| formula | symmetry | system | method | average volume per atom [Å3/atom] | measured |
|---|---|---|---|---|---|
| Rh4Ir2P | P4/mmm | - | r2SCAN | 14.0 | - |
| TiMo2 | I4/mmm | - | PBE | 15.8 | - |
| Ti3Nb3Ni4Si6 | Cm | no spin | r2SCAN | 13.7 | - |
| ordered Rb0.5Li1.5Pt3 | P-62m | - | PBE | 19.7 | - |
| Zr3O2N2F2 | P-3m1 | - | r2SCAN | 11.5 | - |
| SrHgO2 | R-3m | - | r2SCAN | 20.2 | SrHgO2 (P3221): volume 20.14 Å³/atom (diffraction) |
| LaMgAlS4 | Ama2 | - | PBEsol | 22.1 | - |
| LaAl2 (lanthanum dialuminide) | P6/mmm | - | r2SCAN | 25.7 | - |
| PrRh3B2 | P6/mmm | - | r2SCAN | 13.6 | volume 13.37 Å³/atom (diffraction) |
| YThV2Si2 | P4mm | - | r2SCAN | 19.9 | - |
| Tm2Pd2Pb | P4/mbm | - | r2SCAN | 21.5 | volume 21.30 Å³/atom (diffraction) |
| Heusler TmCu2In | - | - | r2SCAN | 17.3 | volume 17.25 Å³/atom (diffraction) |
| Cs2Ba8Pt3Au7 | Amm2 | - | PBE | 34.6 | - |
| LiPt3B | P-62m | - | r2SCAN | 14.5 | volume 13.63 Å³/atom (diffraction) |
| Y2Hf4Mo9Re3 | P-3m1 | - | PBE | 18.4 | - |
| BaMg2P2 | P-3m1 | - | r2SCAN+rVV10 | 24.9 | - |
| SrTh2Au2Si4 | P-6m2 | - | PBE | 22.5 | - |
| Ba2CaAl2Ge2 | Immm | - | PBE | 29.9 | - |
| Bi(IO3)2Br | C2 | - | vdW-DF3-opt2 | 18.6 | - |
| Ra3W2O9 | P6_3/mmc | - | r2SCAN | 15.8 | - |
| tetragonal tin monophosphide | - | - | r2SCAN+rVV10 | 22.1 | - |
| K8(O2)(PO4)2 | C2/m | - | r2SCAN | 17.5 | - |
| Pb2GaF7 | P-1 | - | r2SCAN | 14.8 | - |
| MgAl2Se4 | R-3m | - | r2SCAN+rVV10 | 21.2 | - |
| TiRh | P4/mmm | - | r2SCAN | 14.7 | volume 14.60 Å³/atom (diffraction) |
| MoSI | F-43m | - | HSE06+D3 | 21.8 | - |
| ErCo2Si2 | I4/mmm | - | r2SCAN | 14.1 | volume 14.56 Å³/atom (295 K, diffraction) |
| K3VO4·2H2O | I-42d | - | r2SCAN | 13.5 | - |
| Cs20K6Si6O25 | R-3 | nonmagnetic calculation | r2SCAN | 24.6 | - |
| Mo | Im-3m | - | PBE | 15.8 | volume 15.59 Å³/atom (diffraction) |
| AgHgSeBr | Pmma | - | r2SCAN+rVV10 | 27.4 | - |
| Th2H(NH2)N2 | Cm | - | r2SCAN+rVV10 | 12.9 | - |